PET-OMat-S (machine-learned potential) gives Ga₄NAs₃ (#121) a mean atomic volume of 20 Å3/atom.
HSE06@PBE gives a freestanding sheet of GeI₂ a calculated VBM–CBM gap of 2.8 eV.
MACE-MPA-0 (machine-learned potential) gives Ag₂PbHfO₄ (#164) a Voigt–Reuss–Hill shear modulus of 16.90 GPa, an E_VRH of 47.93 GPa, a C11 of 140.3 GPa, a C12 of 64.25 GPa, a C13 of 77.70 GPa and a C33 of 169.1 GPa.
Experimentally, Nb (Im-3m) has a volume of 18.07 Å³/atom (diffraction). LDA gives Nb a mean atomic volume of 17 Å3/atom.
PBE predicts that Pd₂Si (#225) (+0.5% biaxial strain in the (001) plane) (remark: without LO-TO splitting) has a highest Γ-point phonon frequency of 309 cm^-1.
Stillinger-Weber (force field) gives HgS (P63mc) (-1.5% biaxial strain in the (10-10) plane, other dimensions held) a ΔE vs. the undeformed cell of 5.592 meV per atom and a mean in-plane stress (negative in compression) of -2.434 GPa.
MACE-MPA-0 (machine-learned potential) gives Bi₂RuFeO₆ (#146) (remark: without LO-TO splitting) a highest Γ-point phonon frequency of 394 cm^-1.
GW (G0W0@PBEsol) predicts that WCrS₂Se₂ (#156) (+3.38% shear strain between [11-20] and [0001]) has a calculated VBM–CBM gap of 0.8 eV.
LDA predicts that a freestanding sheet of ZrNBr has a cell length a of 3.566 Å, a b lattice parameter of 4.069 Å, an average nearest-neighbor distance of 2.323 Å, a height difference Δz between the highest and lowest atoms of 5.878 Å, a shortest Br nearest-neighbour distance of 2.726 Å and a longest Br–X distance (X = first-shell neighbor) of 2.726 Å.
When Ta3AlC2 (P63/mmc) is measured, a = 3.1, c = 19.2 Å (293 K, diffraction) and the density is 12.2 g/cm³ (theoretical density from lattice parameters). PBE gives Ta₃AlC₂ (#194) a cell length a of 3.101 Å, a c-axis lattice parameter of 19.28 Å, a density ρ of 12.28 g/cc, an average nearest-neighbor distance of 2.310 Å, a shortest C nearest-neighbour distance of 2.193 Å and a longest C–X distance (X = first-shell neighbor) of 2.223 Å.
Experiment gives unstrained V3Si (Pm-3n) a band gap of 0 eV (a metal, no gap). AM05 gives A15 V₃Si (-2% biaxial strain in the (111) plane) a calculated VBM–CBM gap of 0.0 eV.
PBEsol predicts that CrH2 (Fm-3m) (remark: not the ground state) has a density of states N(E) averaged over approximately E_F ± 0.2 eV of 0.609 states/eV per atom, a Fermi-surface average of v_F of 3.228 10⁵ m/s, a spin polarization ratio near the Fermi energy of 12.08 % and a largest local spin magnetic moment μ_spin of 0.722 μ_B.
Experimentally, LaB6 (Pm-3m) has a volume of 10.26 Å³/atom (diffraction). MACE-MPA-0 (machine-learned potential) predicts that LaB₆ (#221) has a mean atomic volume of 10 Å3/atom.
WC gives InAl₆PAs₆ (#44) (remark: doubtful: it includes the strain energy of another functional's geometry) an enthalpy of formation of -0.4 eV atom⁻¹.
RPBE predicts that a freestanding sheet of SnO (+2.4% uniaxial strain in its plane, at right angles to a shortest lattice vector) has a CBM depth below vacuum of 2.3 eV.
r2SCAN gives HfTaCSi (#160) (at 10 GPa) a mean atomic volume of 14 Å3/atom.
PBE+D4 gives zinc blende CuCl (+2% uniaxial strain along [001]) a ΔE vs. the undeformed cell of 0.310 meV per atom and a uniaxial stress (+ tensile, − compressive) of 0.250 GPa.
LDA predicts that GeSiO₄ (#5) (+1.6% biaxial strain in the (001) plane) has a cell length a of 4.970 Å, a b lattice parameter of 9.014 Å, a c-axis lattice parameter of 8.246 Å, a density ρ of 2.962 g/cc, an average nearest-neighbor distance of 1.641 Å and a shortest Si nearest-neighbour distance of 1.604 Å.
PBE predicts that Ba₂TiTaO₆ (#123) has a mean atomic volume of 14 Å3/atom.
LDA gives Sr2HfRuO6 (P4/mmm) a density of states N(E) averaged over approximately E_F ± 0.2 eV of 0.421 states/eV per atom and a largest local spin magnetic moment μ_spin of 0.000 μ_B.
PBE+U gives RbGdPdO₃ (#12) an enthalpy of formation of -2.3 eV atom⁻¹.
r²SCAN+D3(BJ) gives Sn₃PtS₆Se₂ (#8) (at 3 GPa) a cell length a of 22.83 Å, a b lattice parameter of 3.642 Å, a c-axis lattice parameter of 6.295 Å, a density ρ of 5.939 g/cc, an average nearest-neighbor distance of 2.503 Å and a shortest Sn nearest-neighbour distance of 2.533 Å.
LAK predicts that InGaAlSb₃ (#8) (started as Cm (form 2)) (remark: doubtful: it includes the strain energy of another functional's geometry) has an enthalpy of formation of -0.3 eV atom⁻¹.
GLLB-SC gives GaB₂N₂P (#156) (at 4 GPa) a harmonic average of the effective mass of holes over crystal directions of 0.380 m₀.
PBEsol predicts that Mn₂CoCuSb₂ (#115) (+3% biaxial strain in the (100) plane, other dimensions held) has an average nearest-neighbor distance of 2.552 Å, a shortest Co nearest-neighbour distance of 2.518 Å and a longest Co–X distance (X = first-shell neighbor) of 2.560 Å.
PW91 predicts that AuGaSi (F-43m) has a density of states N(E) averaged over approximately E_F ± 0.2 eV of 0.358 states/eV per atom and a Fermi-surface average of v_F of 10.14 10⁵ m/s.
HSE06 predicts that TaTiO₄ (#65) has a calculated VBM–CBM gap of 0.0 eV.
PBE predicts that HfRu₂IrO₈ (#12) has a mean atomic volume of 11 Å3/atom.
rev-vdW-DF2 predicts that H12CuSnN2O6 (P-1) (+3% biaxial strain in the (100) plane, other dimensions held) (remark: doubtful) has a harmonic average of the effective mass of holes over crystal directions of 4.029 m₀.
WC gives ZrGa (#62) a density of states N(E) averaged over approximately E_F ± 0.2 eV of 0.559 states/eV per atom.
r2SCAN predicts that a freestanding sheet of VSSe has a calculated VBM–CBM gap of 0.6 eV.
AM05 predicts that rock salt ScN (-3.6% uniaxial strain along [110], other dimensions held) has a density of states N(E) averaged over approximately E_F ± 0.2 eV of 0.036 states/eV per atom, a ΔE vs. the undeformed cell of 20.99 meV per atom and a uniaxial stress (+ tensile, − compressive) of -17.23 GPa.